Calculated properties

2H-aluminium phosphide by DFT (PBEsol) (remark: without LO-TO splitting) => highest-frequency Γ mode without LO–TO splitting 434 cm-1
3C-SiC (space group F-43m), +1% biaxial strain in the (111) plane by GFN1-xTB (tight binding) (remark: without LO-TO splitting) => highest-frequency Γ mode without LO–TO splitting 681 cm-1; vs experimental value: unstrained SiC (3C (zinc blende), F-43m): highest zone-centre phonon = 797.5 cm⁻¹ (292 K, FTIR reflectance)